- Mg5HgO6 (space group Cmmm), at 5 GPa: DFT (r2SCAN) lattice constant a 4.354 Å, b-axis length 12.95 Å, c-axis lattice parameter 4.321 Å, ρ_calc 5.701 g/cm^3, mean nearest-neighbor separation 2.083 Å, avg. NN distance at the Hg site (6 neighbors) 2.230 Å
- orthorhombic PtSi (space group Pnma), +1% biaxial strain in the (001) plane: DFT (PBEsol) lattice constant a 5.641 Å, b-axis length 3.643 Å, c-axis lattice parameter 5.858 Å, ρ_calc 12.31 g/cm^3, mean nearest-neighbor separation 2.424 Å, shortest Pt–X distance (X in the first shell) 2.424 Å [experiment: PtSi (oP8, Pnma): a = 5.93 Å (on the paper's own axes); unstrained PtSi (MnP type, Pnma): density 12.4 g/cm³]
- FeB2 (space group P6/mmm), +2.4% uniaxial strain along [0001]: DFT (PBEsol) lattice constant a 3.014 Å, c-axis lattice parameter 2.720 Å, ρ_calc 6.011 g/cm^3, mean nearest-neighbor separation 1.896 Å, shortest B–X distance (X in the first shell) 1.740 Å, maximum distance from B to its first-shell neighbors 1.740 Å [experiment: unstrained FeB2 (P6/mmm): a = 3.045, c = 3.035 Å (diffraction)]
- TiSi2O6 (space group C222), C222 order with 67% unlike pairs: DFT (PBE) lattice constant a 5.200 Å, b-axis length 9.513 Å, c-axis lattice parameter 5.874 Å, ρ_calc 2.286 g/cm^3, mean nearest-neighbor separation 1.658 Å
- Ta2O5 (space group Pmm2), +1.6% biaxial strain in the (001) plane: DFT (LDA) lattice constant a 3.874 Å, b-axis length 7.359 Å, c-axis lattice parameter 6.101 Å, ρ_calc 8.438 g/cm^3, mean nearest-neighbor separation 1.939 Å, shortest Ta–X distance (X in the first shell) 1.920 Å [experiment: unstrained Ta2O5 (rhombic): density 8.2 g/cm³]
- ordered GaP0.5Sb0.5 (space group P-4m2), +3% biaxial strain in the (001) plane: DFT (PBEsol) lattice constant a 4.201 Å, c-axis lattice parameter 5.637 Å, ρ_calc 4.878 g/cm^3, mean nearest-neighbor separation 2.491 Å, shortest Ga–X distance (X in the first shell) 2.450 Å, maximum distance from Ga to its first-shell neighbors 2.615 Å
- GeSi4 (space group Cm), -0.5% biaxial strain in the (100) plane: DFT (PBE) lattice constant a 12.96 Å, b-axis length 3.892 Å, c-axis lattice parameter 9.525 Å, ρ_calc 2.930 g/cm^3, mean nearest-neighbor separation 2.373 Å, shortest Ge–X distance (X in the first shell) 2.409 Å
- Au8S (space group F-43m), at 4 GPa: DFT (r2SCAN) lattice constant a 8.829 Å, ρ_calc 15.52 g/cm^3, mean nearest-neighbor separation 2.592 Å, shortest Au–X distance (X in the first shell) 2.203 Å, maximum distance from Au to its first-shell neighbors 3.165 Å, (V − V0)/V0 -3.478 %
- TbFe10Ge2 (space group P4/nmm): DFT (PBE) lattice constant a 8.385 Å, c-axis lattice parameter 4.870 Å
- Mo3Fe3Al2C2 (space group P-4m2), at 4 GPa: DFT (PBE) lattice constant a 3.977 Å, c-axis lattice parameter 7.868 Å, ρ_calc 7.118 g/cm^3, mean nearest-neighbor separation 2.114 Å, shortest Mo–X distance (X in the first shell) 1.989 Å, maximum distance from Mo to its first-shell neighbors 2.060 Å
- hexagonal close-packed Ru, at 4 GPa: DFT (PBEsol) lattice constant a 2.679 Å, c-axis lattice parameter 4.236 Å, ρ_calc 12.75 g/cm^3, mean nearest-neighbor separation 2.623 Å, shortest Ru–X distance (X in the first shell) 2.623 Å, maximum distance from Ru to its first-shell neighbors 2.679 Å [experiment: Ru (P63/mmc) at ambient pressure: density 12.2 g/cm³ (at STP); Ru (hcp, P63/mmc) at ambient pressure: a = 2.71 Å]
- ordered W0.5Mo0.5O2 (space group Cm), at 4.5 GPa: PBE+D3(BJ) lattice constant a 9.627 Å, b-axis length 2.810 Å, c-axis lattice parameter 4.868 Å, ρ_calc 8.796 g/cm^3, mean nearest-neighbor separation 2.029 Å, shortest Mo–X distance (X in the first shell) 2.037 Å
- HfSi5N8 (space group I-4), +1.6% uniaxial strain along [001]: DFT (PBEsol) lattice constant a 6.636 Å, c-axis lattice parameter 6.690 Å, ρ_calc 4.859 g/cm^3, mean nearest-neighbor separation 1.761 Å, shortest N–X distance (X in the first shell) 1.712 Å, maximum distance from N to its first-shell neighbors 1.810 Å
- Na6Mn7O14 (space group R-3): PBE+U lattice constant a 8.121 Å, c-axis lattice parameter 16.26 Å
- AlTaO4 (space group C2/c), +2.25% biaxial strain in the (001) plane: DFT (PBEsol) lattice constant a 6.471 Å, b-axis length 10.23 Å, c-axis lattice parameter 4.718 Å, ρ_calc 7.825 g/cm^3, mean nearest-neighbor separation 1.838 Å, shortest Al–X distance (X in the first shell) 1.806 Å [experiment: unstrained AlTaO4 (alumotantite, Pbcn): density 7.47 g/cm³]
- W3MoS4Se4 (space group Pmm2), at 1 GPa: rev-vdW-DF2 lattice constant a 3.225 Å, b-axis length 12.53 Å, c-axis lattice parameter 5.586 Å, ρ_calc 8.030 g/cm^3, mean nearest-neighbor separation 2.476 Å, shortest S–X distance (X in the first shell) 2.418 Å
- ordered W0.5Mo0.5 (space group Cmmm), -3% biaxial strain in the (100) plane: DFT (PBE) lattice constant a 3.250 Å, b-axis length 4.351 Å, c-axis lattice parameter 13.06 Å, ρ_calc 15.09 g/cm^3, mean nearest-neighbor separation 2.709 Å, shortest Mo–X distance (X in the first shell) 2.703 Å
- YRu3Si2 (space group P6/mmm): DFT (PBEsol) lattice constant a 5.489 Å, c-axis lattice parameter 3.614 Å, ρ_calc 7.894 g/cm^3, mean nearest-neighbor separation 2.531 Å, shortest Y–X distance (X in the first shell) 3.169 Å, maximum distance from Y to its first-shell neighbors 3.614 Å
- Sr2TiRuO6 (space group P4/mmm): DFT (r2SCAN) lattice constant a 5.577 Å, c-axis lattice parameter 3.861 Å, ρ_calc 5.811 g/cm^3, mean nearest-neighbor separation 2.104 Å
- ordered Sn1.5Si0.5C (space group P3m1), -1.2% biaxial strain in the (0001) plane: r²SCAN+rVV10 lattice constant a 3.211 Å, c-axis lattice parameter 12.29 Å, ρ_calc 6.178 g/cm^3, mean nearest-neighbor separation 2.118 Å, shortest C–X distance (X in the first shell) 1.483 Å, maximum distance from C to its first-shell neighbors 1.483 Å
- Gd2Sn2O7 (space group Fd-3m): DFT (PBE) lattice constant a 10.58 Å, ρ_calc 7.442 g/cm^3, mean nearest-neighbor separation 2.142 Å, shortest Sn–X distance (X in the first shell) 2.086 Å, maximum distance from Sn to its first-shell neighbors 2.086 Å [experiment: a = 10.46 Å (pyrochlore)]
- Sn4S7Se (space group P3m1), +3% uniaxial strain along [0001]: PBE+D3(BJ) lattice constant a 3.680 Å, c-axis lattice parameter 24.07 Å, ρ_calc 4.577 g/cm^3, mean nearest-neighbor separation 2.597 Å, shortest Se–X distance (X in the first shell) 2.687 Å, maximum distance from Se to its first-shell neighbors 2.687 Å
- V2CoP (space group I-4): DFT (PBE) lattice constant a 9.065 Å, c-axis lattice parameter 4.713 Å
- monoclinic InGaO3 (space group C2/m): DFT (PBE) lattice constant a 11.36 Å, b-axis length 3.192 Å, c-axis lattice parameter 6.858 Å, ρ_calc 6.426 g/cm^3, mean nearest-neighbor separation 1.991 Å, ∠(a, c) of the conventional cell 104.9 deg